{"formula": "Zn₃Al₂O₆", "sg": "R3m, no. 160", "xc": "DFT (PBEsol)", "elastic constant C33 [GPa]": 325.9, "elastic constant C44 [GPa]": 49.40, "Poisson's ratio (Hill average)": 0.358, "longitudinal speed of sound in a polycrystal [km/s]": 7.084, "transverse speed of sound in a polycrystal [km/s]": 3.328, "elastic Debye temperature [K]": 509.8}
{"formula": "ZnPbTi₄N₂", "sg": "P6̄m2, no. 187", "xc": "hybrid DFT (HSE06)", "remark": "doubtful: it includes the strain energy of another functional's geometry", "energy of formation [eV/atom]": -1.0}
{"formula": "spinel CdIn₂O₄", "xc": "DFT (PBEsol)", "volume [Å³/atom]": 14, "lab value": "volume 13.75 Å³/atom (diffraction)"}
{"formula": "ordered Si₀.₁₂₅Ge₀.₈₇₅", "sg": "Cm, no. 8", "xc": "DFT (PBEsol)", "energy of formation [eV/atom]": 0.0}